DFT results

Q: What does DFT (r2SCAN) give for tetragonal LaPtPb2Si [I4mm]?
A: The lattice constant a is 4.787 Å, the lattice constant c is 10.80 Å, the density is 10.41 g/cm³, the mean distance to the nearest neighbour is 2.725 Å, the shortest distance from Pb to its first shell of neighbours is 2.794 Å and the longest distance from Pb to its first shell of neighbours is 2.930 Å.

Q: What does hybrid DFT (HSE06) give for Ba2ScBiTi2O9 [Cmmm]?
A: The lattice constant a is 5.697 Å, the lattice constant b is 16.83 Å, the lattice constant c is 3.998 Å, the density is 6.657 g/cm³ and the mean distance to the nearest neighbour is 2.121 Å.

Task: estimate the hybrid DFT (HSE06) result for rhombohedral Mg3Hg4Se2Te5 [R3m] (-0.8% uniaxial strain along [0001]).
Answer: lattice constant a 4.533 Å, lattice constant c 76.46 Å, density 6.118 g/cm³, mean distance to the nearest neighbour 2.733 Å, shortest distance from Te to its first shell of neighbours 2.774 Å and longest distance from Te to its first shell of neighbours 2.838 Å

Q: What does hybrid DFT (HSE06) give for trigonal BaVAsO6 [P312]?
A: The lattice constant a is 4.972 Å, the lattice constant c is 5.742 Å, the density is 4.852 g/cm³ and the mean distance to the nearest neighbour is 1.930 Å.

Q: What does DFT (r2SCAN) give for monoclinic MnAu6Ag2 [C2/m] (-2.4% biaxial strain in the (100) plane)?
A: The lattice constant a is 9.493 Å, the lattice constant b is 3.953 Å, the lattice constant c is 8.545 Å, the density is 15.77 g/cm³, the mean distance to the nearest neighbour is 2.829 Å and the shortest distance from Ag to its first shell of neighbours is 2.851 Å.

Task: estimate the DFT (r2SCAN) result for orthorhombic ordered Sn0.5Ge0.5Se0.5Te0.5 [Pmmm].
Answer: lattice constant a 6.008 Å, lattice constant b 6.014 Å, lattice constant c 6.018 Å, density 6.078 g/cm³, mean distance to the nearest neighbour 3.004 Å and shortest distance from Sn to its first shell of neighbours 3.004 Å

Task: estimate the DFT (r2SCAN) result for trigonal ordered Hg0.375Zn0.625S0.75Se0.25 [P3m1] (-1.6% biaxial strain in the (0001) plane).
Answer: lattice constant a 3.896 Å, lattice constant c 26.92 Å, density 6.001 g/cm³, mean distance to the nearest neighbour 2.391 Å, shortest distance from Se to its first shell of neighbours 2.427 Å and longest distance from Se to its first shell of neighbours 2.620 Å

Task: estimate the DFT (r2SCAN) result for B11 TiAu [P4/nmm] (+1.6% uniaxial strain along [001]).
Answer: lattice constant a 3.306 Å, lattice constant c 6.188 Å, density 12.02 g/cm³, mean distance to the nearest neighbour 2.721 Å, shortest distance from Au to its first shell of neighbours 2.721 Å and longest distance from Au to its first shell of neighbours 3.306 Å
Measurements on unstrained TiAu (P4/nmm) find a = 3.335, c = 6.028 Å.

Q: What does DFT (r2SCAN) give for tetragonal LaAgAuGa2 [P4/nmm] (remark: doubtful: the k-mesh, or the interpolation on it, may be too coarse)?
A: The lattice constant a is 4.467 Å and the lattice constant c is 10.54 Å.

Task: estimate the HSE06+D3 result for C6HBr2N3O6 [C2].
Answer: lattice constant a 10.26 Å, lattice constant b 8.083 Å, lattice constant c 6.350 Å, density 2.365 g/cm³, mean distance to the nearest neighbour 1.321 Å and β of the conventional cell 98.57 °
When it is measured, a = 10.404, b = 8.095, c = 6.319 Å (296.2 K, X-ray diffraction, on the paper's own axes).

Task: estimate the DFT (PBEsol) result for orthorhombic Fe3B [Pnma] (+0.5% uniaxial strain along [001]).
Answer: lattice constant a 5.238 Å, lattice constant b 6.513 Å, lattice constant c 4.342 Å, density 7.998 g/cm³, mean distance to the nearest neighbour 2.045 Å and shortest distance from B to its first shell of neighbours 2.030 Å
In the lab, Fe3B (Pnma) shows a = 5.43, b = 6.66, c = 4.45 Å (polycrystal, X-ray and electron diffraction, on the paper's own axes). In the lab, unstrained Fe3B (tetragonal, I-4) shows a density of 7.3 g/cm³.

Task: estimate the DFT (r2SCAN) result for cubic ordered Ge0.875Si0.125 [P-43m].
Answer: lattice constant a 5.642 Å, density 4.961 g/cm³ and mean distance to the nearest neighbour 2.429 Å

Task: estimate the DFT (r2SCAN) result for tetragonal Sr4Sc2C [I41/amd].
Answer: lattice constant a 5.493 Å, lattice constant c 34.08 Å, density 2.922 g/cm³, mean distance to the nearest neighbour 2.858 Å, shortest distance from C to its first shell of neighbours 2.663 Å and longest distance from C to its first shell of neighbours 2.755 Å

Task: estimate the DFT (r2SCAN) result for triclinic Si6CSn4Ge [P1].
Answer: lattice constant a 5.633 Å, lattice constant b 6.892 Å, lattice constant c 8.019 Å, density 4.481 g/cm³, mean distance to the nearest neighbour 2.280 Å and shortest distance from Sn to its first shell of neighbours 2.521 Å

Task: estimate the DFT (r2SCAN) result for WV2C [Cmcm] (+2% uniaxial strain along [100]).
Answer: lattice constant a 3.085 Å, lattice constant b 8.625 Å, lattice constant c 6.849 Å, density 10.85 g/cm³, mean distance to the nearest neighbour 2.224 Å and shortest distance from V to its first shell of neighbours 2.166 Å

Task: estimate the HSE06+D3 result for hexagonal BTe3O3F15 [P63/m] (+1.5% biaxial strain in the (0001) plane).
Answer: lattice constant a 9.304 Å, lattice constant c 9.026 Å, density 3.566 g/cm³, mean distance to the nearest neighbour 1.747 Å, shortest distance from Te to its first shell of neighbours 1.830 Å and longest distance from Te to its first shell of neighbours 1.879 Å
When unstrained BTe3O3F15 (P63/m) is measured, a = 9.218, c = 9.207 Å (diffraction).